Computed values

formula	symmetry	system	method	remark	result	measured
BrInO$_{3}$Se	#62	-	DFT (r2SCAN)	-	volume 18 Å³ per atom	-
Ag$_{4}$Li$_{5}$Sb$_{3}$	#157	gap: HSE06, wavelength: 365, period: 100, width: 30, height: 150	Meep, on r2SCAN	-	wire-grid extinction ratio at 365 nm 40.1 dB; wire-grid transmittance at 365 nm 64 %	-
GeHfIr$_{2}$Li$_{2}$SiTi	#160	-	DFT (r2SCAN)	-	bulk modulus 173 GPa	-
PtGeSe	Pca21	-	hybrid DFT (HSE06)	-	lattice thermal conductivity along a at 300 K by the Boltzmann equation in HSE06 18.71 W/(m K); lattice thermal conductivity along b at 300 K by the Boltzmann equation in HSE06 15.40 W/(m K); lattice thermal conductivity along c at 300 K by the Boltzmann equation in HSE06 20.29 W/(m K); free path beyond which half of the heat is carried at 300 K by the Boltzmann equation in HSE06 140.4 nm; mean lattice thermal conductivity with one isotope of each element at 300 K by the Boltzmann equation in HSE06 18.73 W/(m K); share of the heat-carrying phonons' scattering that is by four-phonon collisions at 300 K by the Boltzmann equation in HSE06 1.9 %	-
half-Heusler BiPtSc	-	-	Meep, on r2SCAN	-	wire-grid extinction ratio at 365 nm 31.8 dB; wire-grid transmittance at 365 nm 65 %	-
NTa$_{3}$	#167	-	DFT (r2SCAN)	-	volume 15 Å³ per atom	-
WSe2	C2/m	-	r2SCAN+rVV10	-	formation energy -0.5 eV per atom	WSe2 (P63/mmc): formation enthalpy -0.64 eV per atom (at 298 K)
CTiW$_{7}$	#123	-	DFT (r2SCAN)	-	volume 15 Å³ per atom	-
wurtsalt N$_{2}$ZnZr	-	-	hybrid DFT (HSE06)	-	calculated least direct gap 3.94 eV	-
Cr$_{12}$Cs$_{5}$Ni$_{8}$O$_{48}$Tl$_{3}$	#1	-	r2SCAN+U	-	volume 15 Å³ per atom	-
Y8Pt8O27	Cm	-	DFT (r2SCAN)	-	formation energy -2.2 eV per atom	-
As$_{3}$Mg$_{3}$Y	#148	(11$\bar{2}$3) surface	DFT (r2SCAN)	-	ionization potential 4.1 eV	-
GeMoSi	#129	-	DFT (r2SCAN)	-	shear modulus 171 GPa; Young's modulus 396 GPa	-
Sb$_{2}$Zn	#14	-	DFT (r2SCAN)	-	shear modulus 24 GPa; Young's modulus 62 GPa	-
AgBiLi$_{2}$Nd	#129	compare: mixture	RPBE	4f levels left out	volume in RPBE 23.36 Å³ per atom; formation energy in RPBE -0.503 eV per atom	-
Sc6Sn2O	P-3m1	(0001) surface	DFT (r2SCAN)	-	work function 3.7 eV	-
Al$_{3}$CuK$_{2}$Te$_{6}$	#15	-	hybrid DFT (HSE06)	-	calculated band gap 2.7 eV	-
InSnAsSe	P3m1	-	r2SCAN+rVV10 with independent particles and HSE06's gap, at long wavelengths	-	long-wave birefringence by independent particles 0.532; long-wave refractive index by independent particles 3.54	-
MgTa2O6	P42/mnm	(100) surface	DFT (r2SCAN)	-	surface energy 1.3 J/m²	-
BiNbO$_{4}$ (bismuth orthoniobate)	#15	-	r2SCAN+rVV10	-	bulk modulus 149 GPa	-
O$_{5}$Pb$_{2}$Tl$_{2}$V	#11	temperature: 300	Boltzmann equation in PET-OMat, on a structure that the potential relaxed and DFT didn't	-	mean lattice thermal conductivity at 300 K by the Boltzmann equation in a learned potential 0.68 W/(m K); lattice thermal conductivity in its best direction at 300 K by the Boltzmann equation in a learned potential 1.17 W/(m K); lattice thermal conductivity in its worst direction at 300 K by the Boltzmann equation in a learned potential 0.38 W/(m K); ratio of the best direction's lattice thermal conductivity to the worst's at 300 K by the Boltzmann equation in a learned potential 3.07; mean lattice thermal conductivity with one isotope of each element at 300 K by the Boltzmann equation in a learned potential 0.68 W/(m K); mean width of the phonons, as a share of their frequency, at 300 K by the Boltzmann equation in a learned potential 7.19 %	-
spinel dimagnesium silicate	-	-	DFT (r2SCAN)	-	volume 9 Å³ per atom	volume 9.36 Å³/atom (diffraction)
NaCu3S8	R-3	-	DFT (r2SCAN)	-	density 3.76 g/cm³; energy above competing phases 66 meV/atom; cohesive energy 3.28 eV/atom; states at Fermi level 0.66 per eV per atom	-
Ag$_{2}$As$_{2}$FeMn$_{3}$Ni$_{3}$O$_{24}$P$_{4}$Pt	#5	-	r2SCAN+U	-	formation energy -1.8 eV per atom	-